Calculated properties

PBEsol gives Pb4PtIr3O14 (R-3m) an atomic volume of 12.3 Å³ per atom.
r²SCAN+rVV10 gives La27AcAs26 (Pm-3m) (NM calculation) an atomic volume of 26.2 Å³ per atom.
SCAN predicts that Zr6Pb2C3Bi4 (C2/m) has an atomic volume of 22.6 Å³ per atom.
r²SCAN+rVV10 predicts that WC-type zirconium monosulfide has an atomic volume of 17.8 Å³ per atom. As measured, ZrS (P4/nmm) has a volume of 19.88 Å³/atom (diffraction).
r²SCAN gives Mn2Fe3Ge3 (Cmcm) an atomic volume of 13.3 Å³ per atom.
r²SCAN predicts that germanium diselenide (P4_2/nmc) has an atomic volume of 26.8 Å³ per atom.
r²SCAN predicts that Ta3VC4 (R-3m) has an atomic volume of 10.6 Å³ per atom.
r²SCAN predicts that CaCoRuSi2 (P4/nmm) has an atomic volume of 16.0 Å³ per atom.
r²SCAN+rVV10 predicts that Cs2HgSnSe4 (P-1) has an atomic volume of 36.1 Å³ per atom.
r²SCAN predicts that Y4HfNb2O12 (C2/m) has an atomic volume of 12.9 Å³ per atom.
r²SCAN gives SrLaSnSbO7 (Imma) an atomic volume of 13.8 Å³ per atom.
r²SCAN predicts that Zr3Be2PbSi2Bi (P3m1) has an atomic volume of 19.0 Å³ per atom.
HSEsol gives Mg3Hg4Cd8InS16 (P-4m2) an atomic volume of 24.5 Å³ per atom.
r²SCAN gives strontium oxide (P4/mnc) an atomic volume of 18.1 Å³ per atom. In experiments on SrO (Fm-3m), the volume is 17.18 Å³/atom (diffraction).
r²SCAN predicts that KMn2N2 (I4/mmm) has an atomic volume of 15.1 Å³ per atom.
HSEsol gives Mg3Se2S (Cc) an atomic volume of 24.6 Å³ per atom.
r²SCAN+rVV10 gives TaTeSe (P-3m1) an atomic volume of 25.0 Å³ per atom.
PBEsol gives TaNb2Au (P4/nmm) an atomic volume of 17.4 Å³ per atom.
r²SCAN+rVV10 gives TaSi2N4 (P-6m2) an atomic volume of 11.2 Å³ per atom.
r²SCAN gives CeZr5N8 (Pmn2_1) an atomic volume of 13.0 Å³ per atom.
r²SCAN gives Th2N2H (P-3m1) an atomic volume of 17.4 Å³ per atom.
PBEsol gives CsLaOs4Si4 (P4/mmm) an atomic volume of 20.6 Å³ per atom.
r²SCAN predicts that BaGdFe3B3F (P4/nmm) has an atomic volume of 14.1 Å³ per atom.
r²SCAN predicts that η-Mo3Co3N has an atomic volume of 11.9 Å³ per atom.
r²SCAN+rVV10 predicts that Rb5SnO3 (C2/m) has an atomic volume of 30.8 Å³ per atom.
r²SCAN predicts that CaReB4 (Pbam) has an atomic volume of 10.3 Å³ per atom.
r²SCAN+rVV10 predicts that MoTeSe (P6_3mc) has an atomic volume of 23.0 Å³ per atom.
r²SCAN+rVV10 gives Rb2RuBr6 (Fm-3m) an atomic volume of 30.7 Å³ per atom.
r²SCAN+rVV10 gives Ta7Se2S (P4/nmm) an atomic volume of 18.2 Å³ per atom.
r²SCAN gives Fe5Co6Al (Immm) an atomic volume of 11.4 Å³ per atom.
r²SCAN gives gadolinium pyrogermanate (P4_12_12) an atomic volume of 13.5 Å³ per atom. In the lab, Gd2Ge2O7 (P1) shows a volume of 13.02 Å³/atom (diffraction).
r²SCAN predicts that Zr4AlN2 (Cmcm) has an atomic volume of 15.8 Å³ per atom.